compound  space group  system  functional  remark  result  experiment
Nb2AsP  Imm2  C_As, substitution level 1/9  DFT-PBE  -  density of states N(E) averaged over approximately E_F ± 0.4 eV 0.321 states/eV per atom  -
ZrHf3TeS4Se3  Cm  -  PBE+D3(BJ)  -  volume 24 Å3/atom  -
BaTaO3  Pm-3m  neutral Ta vacancy, 35-atom cell  DFT-r2SCAN  doubtful: the average over energy may be far from the value at the Fermi level itself, and can even change the other way  density of states N(E) averaged over approximately E_F ± 0.4 eV 0.173 states/eV per atom  -
monoclinic zirconium oxide  P21/c  neutral Va_O (3-fold site), in the zirconium-rich limit, using a cell of 24 atoms  PET-OMat-S+D3(BJ) (machine-learned potential)  -  ΔE_f 1.1 eV  -
chalcopyrite AGS  I-42d  -  PBE0@PBE  -  calculated E_g (direct) 2.656 eV  band gap = 2.75 eV (chalcopyrite)
GeSiO4  P21/c  -  DFT-PBEsol  -  E_form -2.3 eV/atom  -
TiZrS4  P21/m  (010) facet, 5.5 Å thick  DFT-PBEsol  -  mean nearest-neighbour distance 2.333 angstrom; slab thickness d between the centres of the outermost atoms 6.479 angstrom; shortest nearest-neighbor distance 2.208 angstrom  -
NbTaTiC3  Cm  neutral Ta_Ti, biaxially strained by +0.75% in the (10-10) plane, cell of 24 atoms  DFT (LDA)  -  average outward movement of the atoms coordinating the defect site 0.015 angstrom; largest host-atom relaxation distance 0.018 angstrom  -
Pt5PdFe2  Fmmm  -  SevenNet-l3i5 (machine-learned potential)  -  Voigt–Reuss–Hill shear modulus 43.17 GPa; modulus of elasticity (Hill average) 122.0 GPa; maximum phonon frequency at Γ (simulation cell) 205.6 cm^-1; ΔE_mix vs. Pmmm FePd3 and Pmmm FePt3 -17.01 meV atom⁻¹  -
hexagonal antiperovskite Ba3LiN  -  -  DFT (LDA)  -  density of states N(E) averaged over approximately E_F ± 0.4 eV 0.836 states/eV per atom  -
AlGaNP  P3m1  (11-20) facet, 5.3 Å thick  PET-OMat-S+D3(BJ) (machine-learned potential)  -  γ_surf 0.9 J/m^2  -
zinc orthosilicate-II  -  neutral Va_Zn, periodic cell with 28 atoms  DFT-PBEsol  -  total magnetization of the cell 2 Bohr magnetons; max. atomic spin moment m_s 0.197 Bohr magnetons  -
tetragonal germanium oxide  -  neutral Va_Ge, biaxially strained by -0.5% in the (001) plane, cell of 24 atoms  DFT-PBEsol  doubtful: the moment doesn't fit the electron count, so bands are partly filled on this k-mesh  total magnetization of the cell 2.223 Bohr magnetons; max. atomic spin moment m_s 0.309 Bohr magnetons  -
clinocervantite (antimony(III,V) oxide)  -  (110) facet, 10.1 Å thick  rSCAN  -  calculated energy band gap 0.0 eV  bulk SbO2 (Pna21): band gap = 3.26 eV (powder, UV-vis absorption at room temperature)
Co4NbTa  F-43m  neutral Va_Co, periodic cell with 24 atoms  DFT-PBEsol  -  average outward movement of the atoms coordinating the defect site -0.060 angstrom; largest host-atom relaxation distance 0.066 angstrom  -
ZrGeTe4  Cmc21  -  HSE06@PBE  -  calculated energy band gap 0.6 eV  band gap = 0.5 eV (photoresponse onset)
NiNbSi  F-43m  (110) facet, 7.9 Å thick  DFT-r2SCAN  -  vacuum work function 4.8 eV  -
AgScGe  -  (10-10) film, ca. 8 Å thick, in the ordered crystal's own setting  DFT-PBEsol  -  lattice constant a 3.995 angstrom; cell length b 6.811 angstrom; mean nearest-neighbour distance 2.658 angstrom; thickness between the outermost atoms 6.198 angstrom  -
B33 NiZr  -  (001) facet, 4.0 Å thick  DFT-PBE  -  vacuum work function 3.9 eV  -
Ag  Fm-3m  (111) surface, 14.0 Å film  DFT-PBEsol  -  mean nearest-neighbour distance 2.853 angstrom; slab thickness d between the centres of the outermost atoms 11.63 angstrom; shortest nearest-neighbor distance 2.853 angstrom  -
A15 V3Ge  Pm-3n  neutral Va_Ge, periodic cell with 32 atoms  DFT (LDA)  doubtful: the average over energy may be far from the value at the Fermi level itself, and can even change the other way  density of states N(E) averaged over approximately E_F ± 0.4 eV 1.290 states/eV per atom  -
VGaC2  R3m  -  PET-OMat-S (machine-learned potential)  -  volume 12 Å3/atom  -
Sn2S3Se  Imm2  neutral S_Se, 24-atom supercell, elemental reference states  r²SCAN+D3(BJ)  doubtful: it includes the strain energy of another functional's geometry  ΔE_f -0.2 eV  -
ZrHf3Y4O14  R-3m  -  PW91  -  calculated energy band gap 3.2 eV  -
ε-FeSi  P213  (001) surface, 11.2 Å film  rev-vdW-DF2  doubtful: the average over energy may be far from the value at the Fermi level itself, and can even change the other way  density of states N(E) averaged over approximately E_F ± 0.2 eV 1.159 states/eV per atom  -
Al7Co  P-6m2  neutral Va_Al (site 1 of 4), periodic cell with 32 atoms  DFT-PBEsol  doubtful  total magnetization of the cell 2.409 Bohr magnetons  -
SnCd4SiO8  C2/m  -  SevenNet-0 (machine-learned potential)  -  bulk modulus 129 GPa  -
In4AlP2As3  I-4m2  (100) surface, 8.4 Å film  PBE+D3  -  valence band maximum below the vacuum level 5.1 eV  -
Zn5SeTe4  R3m  (11-20) facet, 6.4 Å thick  DFT-r2SCAN  -  γ_surf 0.3 J/m^2  -
Mg3H2Cl4  I4/mmm  -  MACE-MPA-0 (machine-learned potential)  -  bulk modulus 25 GPa  -
Zn5CdS6  P3m1  neutral Va_S (site 1 of 6), periodic cell with 36 atoms  DFT-PBE  -  average outward movement of the atoms coordinating the defect site -0.086 angstrom; largest host-atom relaxation distance 0.746 angstrom  -
ZrHfGe2O8  P422  -  DFT-r2SCAN  -  ρ 7.343 g cm⁻³; mean nearest-neighbour distance 1.855 angstrom; lattice constant a 5.113 angstrom; c-axis length 4.697 angstrom; average distance from Ge to its 4 nearest neighbors 1.787 angstrom  -